compound	symmetry	case	theory	calculated smallest valence-to-conduction band gap at the same k-point [eV]	measured
Al2O3	R3m, #160	-	HSE06@PBE	5.924	Al2O3 (α, R-3c): band gap = 8.8 eV (direct)
Ga4B3P7	Cm	-	HSE06	1.465	-
WSSe	P-3m1	-	WC	1.710	WSSe (alloy, P63/mmc): optical gap = 1.77 eV (1 layer, micro-photoluminescence peak)
HfTiSn2S8	C2/m, #12	+4.5% shear strain between [100] and [010]	HSEsol	0.809	-
Mg5CdO6	Cmmm, #65	at 5 GPa	HSE06@PBE	5.389	-
K6ZnTe4	P63mc, #186	-	RPBE+D3(BJ)	1.751	-
LaYAl2O6	I-42m	+1.6% biaxial strain in the (001) plane	PBE	3.764	-
MgHgTe2	P3m1, #156	-	r2SCAN+D4	0.642	-
H2CdO2	P-3m1	-1% biaxial strain in the (0001) plane	HSE06@PBE	3.763	-
SiGe	P-6m2, #187	-1.5% biaxial strain in the (10-10) plane	r2SCAN	0.662	-
In2S3	R-3m, #166	+2% uniaxial strain along [1-100], other dimensions held	HSE06@PBE	1.721	unstrained In2S3 (β, tetragonal, spinel type, I41/amd): smallest direct gap = 2.03 eV
Ca2TiSnO6	P4/mmm, #123	-	PBE0	4.725	-